Computed values

Ni2AuZn in P4/mmm was studied in PBEsol, where its volume equals 12.7 Å³/atom.

MoCoPt2 in Pmm2 (spins up-up-down-down) was studied in AM05, where its net moment equals 0.00 μB/atom.

Within SevenNet-0 (machine-learned potential), LaYAl2O6 in P4/mmm is found to have a volume of 10.7 Å³/atom.

Within r2SCAN, CeAuGe in P63mc (-2.4% biaxial strain in the (11-20) plane, other dimensions held) is found to have a spin polarisation near the Fermi level of 95.25 % and a largest spin moment on one atom of 0.725 μB. Experimentally, unstrained CeAuGe (P63mc) has an ordered moment of 1.05 μB (for Ce, 1.5 K, neutron powder diffraction).